Computed values

Calculations on $\mathrm{C_{i}}^{×}$ in Ag$_{2}$CuAl [P2/m] (32-atom supercell) with vdW-DF yield a DOS within ~0.4 eV of E$_{F}$ of 0.270 states/eV per atom. With PET-OMAD-S (machine-learned potential), we obtain for $\mathrm{Zn_{Ga}}$ in Zr$_{4}$GaSb [P4/mcc] (sublattice concentration 1/4) a ΔE$_{sub}$ of 1.1 eV. Calculations on $\mathrm{C_{i}}^{×}$ in BaZnBiSb [C2/m] (32-atom supercell) with HSE03 yield a DOS within ~0.4 eV of E$_{F}$ of 0.189 states/eV per atom. Calculations on LaWO$_{4}$ [C2/c] with r2SCAN yield a formation energy per atom of -2.9 eV per atom. With r2SCAN, we obtain for $\mathrm{Br_{Te}}$ (site 6 of 6) in Cd$_{3}$HgZn$_{2}$Te$_{6}$ [P1] (sublattice concentration 1/18) a lattice constant a of 4.506 Å, a unit-cell parameter b of 9.120 Å, a cell parameter along the c axis of 10.20 Å, a mean distance between the dopant and its 4 nearest neighbours of 2.997 Å and a volumetric strain based on volume per atom of 0.806 %. With r2SCAN, we obtain for $\mathrm{Ta_{Y}}$ in Mg$_{7}$Y$_{3}$Ru [P6$_{3}$/mmc] (sublattice concentration 1/12) a DOS within ~0.4 eV of E$_{F}$ of 0.609 states/eV per atom. Calculations on $\mathrm{Ce_{Ti}}$ in cubic strontium titanium trioxide [Pm$\bar{3}$m] (sublattice concentration 1/8) with DD-RSH-CAM yield a computed max. energy gap near E$_{F}$ of 4.423 eV and a computed HOMO-LUMO energy gap ΔE$_{HL}$ of 4.423 eV. In experiments on undoped SrTiO3 (Pm-3m), the band gap is 3.2 eV (bulk). With PBEsol, we obtain for SrPb$_{4}$Se$_{5}$(010) surface [Immm] (9.2 Å slab) a VBM depth below vacuum of 4.5 eV. With r2SCAN+rVV10, we obtain for ReSe8Ta3 [Imm2, no. 44] a DOS within ~0.4 eV of E$_{F}$ of 0.363 states/eV per atom. With r2SCAN+D3(BJ)-ATM+SOC, we obtain for Hf$_{3}$Rh$_{2}$PdGaAl$_{2}$(010) surface [Amm2] (18.6 Å slab) (remark: doubtful: it includes the strain energy of another functional's geometry) a surface energy per unit area of 2.6 J m⁻². Calculations on $\mathrm{V_{Ba}}^{×}$ (site 1 of 2) in Ba$_{4}$TaRu$_{3}$O$_{12}$ [R$\bar{3}$m] (40-atom supercell) with HSEsol yield a total spin moment m$_{s}$ of the cell of 8 μB and a max. atomic spin moment m$_{s}$ of 1.474 μB. With TPSSh, we obtain for $\mathrm{Mo_{Ag}}$ in 2H delafossite silver aluminium oxide (sublattice concentration 1/8) a computed max. energy gap near E$_{F}$ of 0.407 eV, a computed HOMO-LUMO energy gap ΔE$_{HL}$ of 0.407 eV, a total spin moment m$_{s}$ of the cell of 5 μB and a max. atomic spin moment m$_{s}$ of 3.337 μB. When undoped AgAlO2 (Pna21) is measured, the band gap is 2.95 eV (powder). Calculations on ScGaAl$_{8}$N$_{10}$ [C2/m] with PBEsol yield a m$_{h}$* (harmonic average over directions) of 0.576 m_0 and a formation energy referenced to the Immm phases of GaAl$_{4}$N$_{5}$ and ScAl$_{4}$N$_{5}$ of -6.536 meV per atom. With MACE-MPA-0 (machine-learned potential), we obtain for LaPd$_{2}$Au [Pmma] an incompressibility of 92 GPa. With vdW-DF3-opt1, we obtain for TlAgAlF$_{5}$ [Imm2] (remark: doubtful: the cell and its end members may not have kept one structure) a formation energy referenced to the I4mm phases of Tl$_{2}$AlF$_{5}$ and Ag$_{2}$AlF$_{5}$ of 20.12 meV per atom. Calculations on $\mathrm{P_{S}}$ in HfSSe [P$\bar{1}$] (sublattice concentration 1/12) with rSCAN (remark: doubtful: it includes the strain energy of another functional's geometry) yield a ΔE$_{sub}$ of 2.8 eV. Calculations on $\mathrm{Sb_{Cd}}$ in SnCdSe$_{2}$ [P4/mmm] (sublattice concentration 1/8) with r2SCAN yield a ΔE$_{sub}$ of 1.5 eV. Calculations on RhPt$_{2}$Zn(100) surface [I4/mmm] (7.7 Å slab) with HSEsol yield a DOS within ~0.2 eV of E$_{F}$ of 0.455 states/eV per atom, a DOS spin polarization near E$_{F}$ of -8.18 % and a max. atomic spin moment m$_{s}$ of 0.707 μB. With PBEsol+DMFT, we obtain for Co$_{4}$Pt$_{3}$(100) surface [I4/mmm] (4.0 Å slab) a computed band gap E$_{g}$ of 0.0 eV. Calculations on $\mathrm{V_{Y}}^{×}$ (next to 4 Cu and 4 Pd) in Y$_{3}$PdCu$_{2}$ [P4/mmm] (24-atom supercell) with rMS-RPBEl yield a DOS within ~0.4 eV of E$_{F}$ of 0.713 states/eV per atom. With rVV10, we obtain for Sb$_{2}$AsSe$_{2}$ [C2/m] a formation energy per atom of -0.2 eV per atom. Calculations on $\mathrm{Cu_{Ga}}^{×}$ (site 1 of 2) in CuGa$_{5}$Te$_{8}$ [P$\bar{4}$2m] (28-atom cell, μ$_{i}$ = μ$_{i}$(pure element)) with MACE-MPA-0 (machine-learned potential) yield a ΔE$_{f}$ of 0.7 eV. With r2SCAN, we obtain for $\mathrm{V_{La}}^{×}$ in La$_{6}$YSe$_{8}$ [I4/mmm] (30-atom cell, μ$_{i}$ = μ$_{i}$(pure element)) a ΔE$_{f}$ of 2.2 eV. With rev-vdW-DF2, we obtain for Nb$_{2}$W$_{3}$Mo$_{2}$ [R$\bar{3}$m] a DOS within ~0.4 eV of E$_{F}$ of 0.473 states/eV per atom.